First-principles data

r²SCAN+rVV10 run on Na2LiSn3N3 (Cmc2_1) finished: volume = 16.7 Å³/atom
DFT (r2SCAN) run on Sc2GeSe (P4/nmm) finished: volume = 20.9 Å³/atom
r²SCAN+rVV10 run on CuZnGaSi3S3 (C2/m) finished: volume = 19.3 Å³/atom
DFT (r2SCAN) run on Ba8Hf3Ta4O24 (Cmmm) finished: volume = 14.6 Å³/atom
DFT (r2SCAN) run on Ir5Zn3 (P-6m2), spin polarization neglected finished: volume = 14.0 Å³/atom
DFT (r2SCAN) run on Ir32ZnAl31 (R3m) finished: volume = 13.5 Å³/atom
DFT (r2SCAN) run on H2Si2C2O (P-3m1) finished: volume = 9.9 Å³/atom
DFT (r2SCAN) run on K2BiNbO6 (R-3) finished: volume = 16.1 Å³/atom
hybrid DFT (HSE06) run on Bi2SiO4S (Pca21) finished: volume = 17.1 Å³/atom
DFT (r2SCAN) run on SnGe2Si (I-42d) finished: volume = 24.6 Å³/atom
r²SCAN+U run on Tl2Ba5Mn5(SO4)12 (P2) finished: volume = 14.4 Å³/atom
DFT (r2SCAN) run on Sc3Ti4MoN8 (R-3m) finished: volume = 10.1 Å³/atom
r²SCAN+rVV10 run on MgHgSn2P2 (P-3m1) finished: volume = 22.5 Å³/atom
hybrid DFT (HSE06) run on La2WO6 (I4_1/acd) finished: volume = 15.0 Å³/atom; vs measured: La2WO6 (Pmn21): volume = 15.04 Å³/atom (298 K, diffraction)
DFT (r2SCAN) run on Ba3Pb2O7 (P4_2/mnm) finished: volume = 16.9 Å³/atom
DFT (r2SCAN) run on Ba2La2Bi3 (R-3m) finished: volume = 45.5 Å³/atom
r²SCAN+rVV10 run on LiGdAg8Cd2Ge4Te8Se8 (C2) finished: volume = 28.7 Å³/atom
DFT (r2SCAN) run on ZrTa4S (P4/nmm) finished: volume = 18.3 Å³/atom
HSE06+D3 run on Na2CdSiSe4 (C2) finished: volume = 24.2 Å³/atom
r²SCAN+rVV10 run on MgCd2BeTe4 (I-4) finished: volume = 30.8 Å³/atom
DFT (r2SCAN) run on V5O9 (P-1) finished: volume = 10.8 Å³/atom
DFT (r2SCAN) run on Lu2SiO4(SO4) (I-4m2) finished: volume = 11.7 Å³/atom
r²SCAN+U run on MgNi2O4 (I41/amd) finished: volume = 10.0 Å³/atom
DFT (r2SCAN) run on La16NiAu23Al7At (P1) finished: volume = 24.3 Å³/atom